First-principles data

| formula | symmetry | case | functional | remark | atomic volume [Å³ per atom] | measured |
|---|---|---|---|---|---|---|
| In<sub>5</sub>GaN<sub>6</sub> | P3m1 | uniaxial strain ∥ [11-20]: -2% | PET-OMat-S (machine-learned potential) | - | 15.2 | - |
| Sn<sub>2</sub>ZrS<sub>6</sub> | P-3m1 | - | r²SCAN+D3(BJ) | doubtful | 22.8 | - |
| CoCu<sub>3</sub>Al<sub>3</sub> | R3m | -1.2% (0001) biaxial strain | DFT-PBEsol | - | 12.4 | - |
| Mn<sub>2</sub>SeTe | Cm | +1% (010) biaxial strain | DFT-PBEsol | - | 25.7 | - |
| CdSiN<sub>2</sub> | R3m | - | DFT-PBE | - | 12.5 | - |
| Sn<sub>2</sub>Ge<sub>2</sub>SSe<sub>3</sub> | Pm | - | DFT (LDA) | - | 23.2 | - |
| BAlN<sub>2</sub> | P3m1 | - | PET-MAD-S 1.6 (machine-learned potential) | - | 8.2 | - |
| Tl4PbTe3 | I4/mcm | +0.75% biaxial strain in the (001) plane | PET-MAD-S 1.6 (machine-learned potential) | - | 33.7 | unstrained Tl4PbTe3 (I4/mcm): volume = 31.96 Å³/atom (diffraction) |
| CdGeAs<sub>2</sub> | Pmm2 | - | PET-OMAD-S (machine-learned potential) | - | 25.2 | - |
| NbAl<sub>3</sub> | Cmmm | - | DFT-PBEsol | - | 16.1 | - |
| SrMg<sub>3</sub> | P6<sub>3</sub>/mmc | - | DFT-PBEsol | - | 29.1 | - |
| Au<sub>2</sub>HgSi | P-6m2 | P = 0.5 GPa | DFT (LDA) | - | 18.9 | - |
| Mg<sub>2</sub>TiSnO<sub>6</sub> | R3 | - | MACE-MPA-0 (machine-learned potential) | - | 11.2 | - |
| SnPbSeTe | P2<sub>1</sub>/m | +2.4% (100) biaxial strain | DFT-PBEsol | - | 30.6 | - |
| alpha-CsPbI3 | Pm-3m | - | DFT (LDA) | - | 46.6 | CsPbI3 (Pnma): volume = 47.46 Å³/atom (295 K, diffraction) |
| FeAs | Fm-3m | - | DFT-PBEsol | not the ground state | 14.5 | FeAs (Pnma): volume = 13.82 Å³/atom (diffraction) |